Calculated properties

Q: What does PBE give for HfMn2 in P63/mmc?
A: The density of states within about 0.4 eV of the Fermi energy is 1.272 states/eV per atom.

Q: What does PBEsol give for monoclinic Cd2Mg in C2/m (+2% isotropic strain within the (001) plane)?
A: The computed VBM–CBM gap is 0.0 eV.

Task: estimate the HSE06@PBE result for Lu2HgS4 in Fd-3m.
Answer: computed VBM–CBM gap 1.3 eV

Task: estimate the revPBE result for Ca2BiTaO6 in Pmm2.
Answer: computed VBM–CBM gap 1.9 eV

Q: What does AM05 give for orthorhombic Al8LaCa in Cmmm?
A: The computed VBM–CBM gap is 0.0 eV.

Q: What does rev-vdW-DF2 give for In3Ga2AlP6 in P3m1 (+2.4% biaxial strain in the (0001) plane, other dimensions held)?
A: The computed lowest direct band-gap energy E_dir is 0.483 eV.

Task: estimate the PBE result for monoclinic AlSc6N7 in C2/m (remark: without LO-TO splitting).
Answer: highest Γ-point phonon frequency 631 cm-1

Task: estimate the LDA result for tetragonal BiNaS2 in I4_1/amd.
Answer: volume 22 Å^3/atom

Q: What does PBEsol give for Hf2MoCN2 in P3m1?
A: The volume is 11 Å^3/atom.

Task: estimate the optB86b-vdW result for hexagonal In3Li in P6_3/mmc (remark: doubtful).
Answer: density of states within about 0.2 eV of the Fermi energy 0.360 states/eV per atom

Task: estimate the PBE result for MnB2 in P6/mmm (-3.6% biaxial strain in the (11-20) plane, other dimensions held) (remark: not the ground state).
Answer: magnetization M 0.6 Bohr magnetons per atom
Measurements on unstrained MnB2 (AlB2 type, P6/mmm) find a saturation moment per atom of 0.0833 μB (bulk magnetic measurements).

Task: estimate the PBE0@PBE result for orthorhombic AuAgO in Cmme (ε = +2.4% along [100], all other strain components zero).
Answer: computed VBM–CBM gap 2.3 eV

Task: estimate the PBEsol result for monoclinic SnSi2O6 in C2 (-0.8% isotropic strain within the (001) plane).
Answer: volume 14 Å^3/atom

Task: estimate the WC result for hexagonal AlN in P6_3/mmc (remark: doubtful: it includes the strain energy of another functional's geometry).
Answer: E_f -1.3 eV per atom
As measured, AlN (wurtzite, P63mc) has a formation enthalpy of -318.4 kJ/mol (300 K).

Q: What does PBEsol give for Ga5P4As in R3m (+0.8% uniaxial strain along [1-100]) (remark: doubtful)?
A: The electron effective mass m* is 0.19 m₀.

Task: estimate the PBEsol result for monoclinic ordered Sn0.25Si0.75O2 in P2/m.
Answer: E_f -2.4 eV per atom

Q: What does Buckingham (force field) give for anatase TiO2 (-3% isotropic strain within the (100) plane)?
A: The energy difference ΔE with respect to the unstrained lattice is 28.22 meV/atom and the mean in-plane stress (negative in compression) is -14.34 GPa.

Q: What does PBEsol give for a sheet of MoW2Te2SSe3 (in-plane ε_xx = ε_yy = -1.5%) (remark: doubtful)?
A: The valence band maximum below the vacuum level is 5.0 eV.

Task: estimate the PBE result for cubic CdAg in Pm-3m.
Answer: bulk elastic modulus 76 GPa

Task: estimate the PBE result for tetragonal Al2YLaO6 in P4/mmm (+1.5% isotropic strain within the (001) plane).
Answer: energy difference ΔE with respect to the unstrained lattice 5.443 meV/atom and mean in-plane stress (negative in compression) 5.447 GPa

Task: estimate the r2SCAN+rVV10 result for diamond (C).
Answer: computed VBM–CBM gap 4.3 eV
In the lab, it shows a band gap of 5.4 eV (diamond, 300 K).

Task: estimate the B3LYP result for trigonal HgZn5S3Te3 in P3m1.
Answer: computed VBM–CBM gap 1.3 eV

Task: estimate the PBEsol result for monoclinic Al2Sc5P7 in C2/m.
Answer: volume 18 Å^3/atom

Task: estimate the PBEsol result for Pb3ZrTi2O9 in P4/mmm.
Answer: unit-cell parameter a 4.017 Å, c 11.93 Å, density 8.220 g/cm^3 and mean distance to the closest neighbouring atom 2.127 Å

Q: What does LDA give for α-cristobalite GeO2 in P41212?
A: The harmonic mean of the directional hole effective masses is 2.303 m₀.

Task: estimate the PBE+D3(BJ) result for NaAgB2 in P-6m2 (at 6 GPa).
Answer: computed VBM–CBM gap 0.0 eV

Task: estimate the MACE-MPA-0 (machine-learned potential) result for hexagonal SnO2 in P6_3/mmc.
Answer: volume 30 Å^3/atom
In the lab, SnO2 (P42/mnm) shows a volume of 11.92 Å³/atom (diffraction).

Q: What does MACE-MPA-0 (machine-learned potential) give for spinel Co3S4 (+0.75% isotropic strain within the (001) plane)?
A: The energy difference ΔE with respect to the unstrained lattice is 1.089 meV/atom and the mean in-plane stress (negative in compression) is 1.609 GPa.

Task: estimate the GW (G0W0 from PBE) result for monoclinic NaRbH2O2 in Pm.
Answer: computed lowest direct band-gap energy E_dir 5.267 eV

Q: What does PET-MAD-S 1.6+D3(BJ) (machine-learned potential) give for calcite-type MgCO3?
A: The volume is 9 Å^3/atom.
Experimentally, it has a volume of 9.31 Å³/atom (297 K, diffraction).

Task: estimate the MACE-MPA-0 (machine-learned potential) result for tetragonal SnZrBa2O6 in P4/mmm (remark: without LO-TO splitting).
Answer: highest Γ-point phonon frequency 662 cm-1

Q: What does PBEsol give for zuktamrurite (FeP2) (+3% isotropic strain within the (001) plane) (remark: doubtful: the gap is so narrow that the bands may be inverted)?
A: The electron effective mass m* is 0.98 m₀.